compound	symmetry	system	method	result	lab value
monoclinic NbOBr2Cl	C2	-	r2SCAN+rVV10	elastic constant C44 12.0 GPa; elastic constant C55 6.4 GPa; elastic constant C66 10.4 GPa; elastic constant C15 0.5 GPa; elastic constant C25 0.8 GPa; elastic constant C35 0.3 GPa	-
orthorhombic NiCuIn3	Imma	-	DFT-r2SCAN	lightness (L*) 81; CIELAB a* 2; CIELAB b* 0.00; C* value in CIELAB color space 3	-
NdZnTl	P63/mmc	-	DFT-r2SCAN	product of resistivity and electron mean free path along the least favourable axis 51.5 ×10⁻¹⁶ Ω m²	-
rhombohedral Ba3Sb2O8	R-3m	-	DFT-r2SCAN	dNN(Sb–O) 1.87 Å; dNN(Ba–O) 2.54 Å	-
rhombohedral BaAu9Bi2	R-3m	-	DFT-r2SCAN	dNN(Au–Au) 2.84 Å; dNN(Au–Bi) 3.22 Å; dNN(Ba–Au) 3.31 Å	-
monoclinic Cs2SnS14	P21/c	-	r2SCAN+rVV10	electron effective mass m* 1.80 m_e	-
orthorhombic CaZnSi	Pnma	-	DFT-r2SCAN	product of resistivity and electron mean free path along the least favourable axis 88.5 ×10⁻¹⁶ Ω m²	-
Sc6Au5Sn	Immm	-	DFT-r2SCAN	density of states at the Fermi energy including spin-orbit interaction 0.64 per eV per atom	-
hexagonal AlZr3N2	P63/mmc	-	DFT-r2SCAN	interband imaginary permittivity ε″ at 3 eV 12; interband imaginary permittivity ε″ at 5 eV 5.6	-
triclinic C18H11IN2O	P-1	-	r2SCAN+rVV10 shifted to the HSE06 gap	RI (long-wavelength limit) 2.04; ε∞ 4.15; refractive index at a wavelength of 589 nm 2.22; optical anisotropy Δn in the long-wavelength limit 0.763; 589 nm birefringence 1.067; direct absorption onset at α = 1 μm⁻¹ 2.78 eV	-
C6H16CoN10O8	P-1	-	r2SCAN+rVV10	volume 8.3 Å³/atom	volume = 8.76 Å³/atom (193 K, diffraction)
SrRuO3	C2221	99Ru Mössbauer spectrum	DFT-r2SCAN	Ru Mössbauer isomer shift with respect to ruthenium metal -0.27 mm/s; ruthenium nuclear quadrupole coupling e²Qq 0.47 mm/s; Ru-site Vzz 6.09 ×10²¹ V/m²; EFG asymmetry (Ru) 0.37	-